First-principles data

LaMg3 (Fm-3m); PBEsol; atomic volume: 25.6 Å3/atom [observed: volume 26.29 Å³/atom (diffraction)]
GeSi2N4 (R3m, rhombohedral), at 16 GPa; GFN1-xTB (tight binding); atomic volume: 8.8 Å3/atom
MnFe2 (P-3m1), -1.5% biaxial strain in the (0001) plane; MACE-MPA-0 (machine-learned potential); atomic volume: 10.8 Å3/atom
Sr2SnTiO6 (I4/m, tetragonal); MACE-MPA-0 (machine-learned potential); atomic volume: 12.9 Å3/atom
Cd3S2Se (C2, monoclinic); PBE+D3(BJ) (remark: doubtful); atomic volume: 22.0 Å3/atom
δ-Al3Ni2, +1.6% uniaxial strain along [0001]; EAM (force field); atomic volume: 15.8 Å3/atom
Cs2Zn3N2S (P6/mmm, hexagonal); SevenNet-l3i5 (machine-learned potential); atomic volume: 27.6 Å3/atom
InB3N4 (Imm2, orthorhombic); r2SCAN+D3(BJ); atomic volume: 11.4 Å3/atom
Mg3Zn2O5 (C2/m), +1.6% biaxial strain in the (001) plane; PBE+D4; atomic volume: 10.0 Å3/atom
GeSi7 (Cm, monoclinic); PBEsol; atomic volume: 20.4 Å3/atom
Al2Ta (P6/mmm, hexagonal); PBEsol; atomic volume: 16.0 Å3/atom
CaNdZnTaO6 (F-43m, cubic); SevenNet-l3i5 (machine-learned potential); atomic volume: 12.8 Å3/atom
ZrTi (Pm-3m); PBE; atomic volume: 20.0 Å3/atom
La4N2O3 (P-6m2, hexagonal), at 1.5 GPa; PET-OMat-S (machine-learned potential); atomic volume: 18.1 Å3/atom
WGeSi (Cm, monoclinic); LDA; atomic volume: 14.0 Å3/atom
CuAu-I-type MnNi, at 9 GPa; PBE (remark: doubtful: the run may have ended in a false, metastable or unconverged electronic or spin state); atomic volume: 11.0 Å3/atom [observed: MnNi (P4/mmm) at ambient pressure: volume 11.89 Å³/atom (diffraction)]
Nb2MoO6 (P42/mnm), -0.75% uniaxial strain along [001]; r2SCAN; atomic volume: 11.5 Å3/atom
TlInAsBr (Fmmm, orthorhombic); PET-OMat-S (machine-learned potential); atomic volume: 30.9 Å3/atom
W4S3Se5 (P3m1, trigonal), +2% biaxial strain in the (0001) plane; GFN1-xTB (tight binding); atomic volume: 18.7 Å3/atom
KLuS2 (R-3m, rhombohedral); r2SCAN; atomic volume: 24.7 Å3/atom [observed: volume 24.61 Å³/atom (301 K, diffraction)]
GaInN2 (P3m1, trigonal); PBE; atomic volume: 13.9 Å3/atom
zinc-blende InSb (F-43m), -1% uniaxial strain along [110]; WC; atomic volume: 34.1 Å3/atom [observed: unstrained InSb (F-43m): volume 33.85 Å³/atom (diffraction)]
CaF2-type PtGa2; PBE; atomic volume: 18.1 Å3/atom [observed: volume 17.21 Å³/atom (diffraction)]
ZrTi3O8 (P2, monoclinic); PBE; atomic volume: 11.0 Å3/atom
Cu2GaBS4 (I-4, tetragonal); MACE-MPA-0+D3(BJ) (machine-learned potential); atomic volume: 16.0 Å3/atom
Sc2Ta2Al3GaSi4 (C2, monoclinic); PBE; atomic volume: 16.6 Å3/atom
Hf4TiCN4 (R3m), -4.5% biaxial strain in the (0001) plane; MACE-MPA-0 (machine-learned potential); atomic volume: 10.8 Å3/atom
HCl (I4mm, tetragonal); LDA; atomic volume: 15.9 Å3/atom [observed: HCl (Cmc21): volume 19.77 Å³/atom (diffraction)]
NaH (Fm-3m, cubic); LDA; atomic volume: 12.9 Å3/atom [observed: volume 14.53 Å³/atom (diffraction)]
Al4PAs3 (Amm2); PBEsol; atomic volume: 22.3 Å3/atom
PdSn (Pm-3m, cubic); PBEsol; atomic volume: 18.2 Å3/atom [observed: PdSn (Pnma): volume 18.74 Å³/atom (diffraction)]
MgZnO2 (F-43m, cubic); MACE-MPA-0 (machine-learned potential); atomic volume: 12.3 Å3/atom